First-principles data

Task: estimate the r²SCAN with HSE06 band edges result for a zirconium-on-yttrium substitution in orthorhombic Y2TiO5 (growth environment most conducive to this defect, lattice site 4c (0.14, 0.25, 0.56)) (remark: further charges may be stable).
Answer: formation energy at the VBM for charge state +1 -3.66 eV and formation energy at the VBM for charge state 0 0.58 eV

In experiments on La2O2Te (I4/mmm), the volume is 22.13 Å³/atom (diffraction).
Task: estimate the r²SCAN result for tetragonal La2O2Te (lanthanum oxytelluride) in No. 139.
Answer: atomic volume 22.5 Å³ per atom

Task: estimate the r²SCAN+rVV10 result for the (101) surface of triclinic C20H28N8Na2NiO6 in No. 2 (outermost layer 2 H, subsurface C2NH2 (out of C4ONH5), NH2, C, H, C, NH2, C2OH3 (out of C4ONH5), C2N, C2OH and O).
Answer: offset of the empty surface band minimum below the bulk CBM 0.95 eV and direction-averaged surface stress (tensile positive) 0.1 N/m

Q: What does r²SCAN give for the (102) surface of Hg2CdZnS4 in I-42m (ending in S over Hg2CdZnS2)?
A: The displacement of surface sulfur atoms away from the middle of the slab is 0.12 angstrom.

Task: estimate the r²SCAN result for a neutral oxygen vacancy in trigonal BaIr2O6 in No. 162 (O-rich).
Answer: formation energy of the unrelaxed defect 3.20 eV and change in total magnetic moment 0.0 μ_B

Task: estimate the r²SCAN result for a neutral oxygen vacancy in weberite-type La3TaO7 (Wyck. 16h, x/a = 0.12, y/b = 0.32, z/c = 0.53, O-rich chemical potentials).
Answer: energy of formation 6.68 eV

When CeO2 (Fm-3m) is measured, the electron affinity is 4 eV (from conduction band minimum versus vacuum).
Q: What does r²SCAN give for the (331) surface of ceria (ceric oxide) in No. 225 (outermost layer O, subsurface Ce, from the bulk band edges)?
A: The electron affinity is 3.71 eV.

Task: estimate the r²SCAN+rVV10 result for the (100) surface of monoclinic (NH4)2PaF7 (ammonium heptafluoroprotactinate(V)) in No. 14 (outermost layer half a layer of H2F2, subsurface H).
Answer: calculated surface bandgap Eg 4.64 eV

Task: estimate the HSE result for the (010) surface of Zn2AlO2N in Cmc21 (ending in AlN over Zn2O2, from the bulk band edges).
Answer: ionization energy 6.88 eV

Task: estimate the r²SCAN result for a randomly substituted solid solution of Cu2ZrIn0.25Al0.75 in No. 225.
Answer: average Cu–In bond length 2.77 angstrom and average Cu–Al bond length 2.69 angstrom

Q: What does r²SCAN with HSE06 band edges give for a nickel-on-magnesium substitution in columbite-type magnesium metavanadate (at the defect's most favorable μ limit) (remark: further charges may be stable)?
A: The formation energy at the VBM for charge state +2 is -1.67 eV, the formation energy at the VBM for charge state +1 is -0.86 eV and the formation energy at the VBM for charge state 0 is 0.10 eV.

Task: estimate the r²SCAN with HSE06 band edges result for a hydrogen interstitial in c-elemental silicon (remark: further charges may be stable).
Answer: no-phonon line energy for hole trapping by the defect in charge state -1 0.81 eV and Franck–Condon shift for hole capture at charge -1 0.43 eV

Task: estimate the r²SCAN result for a dilute Zn solute in hexagonal Mn3Sn in P63/mmc (remark: it replaces Mn).
Answer: solution energy E_sol at solute saturation 0.37 eV and misfit volume ΔV -0.2 Å³ per solute atom

Task: estimate the r²SCAN result for the (001) surface of triclinic ordered Ga1.75Al0.25O3 in No. 2 (outermost layer O, subsurface 2 Ga, O and O, from the bulk band edges).
Answer: ionization energy 7.46 eV

Task: estimate the r²SCAN result for the (11-20) surface of hexagonal Eu2Co12P7 in No. 174 (outermost layer CoP, subsurface P and, on the other side, outermost layer Co, subsurface Eu2P).
Answer: γ_avg 1.90 J/m² and azimuthally averaged mean surface stress (tensile > 0) 1.2 N/m

Q: What does r²SCAN give for a neutral zirconium vacancy in hexagonal Zr2InN in No. 194 (Zr-rich)?
A: The formation energy of the unrelaxed defect is 3.37 eV and the change in total magnetic moment is 0.0 μ_B.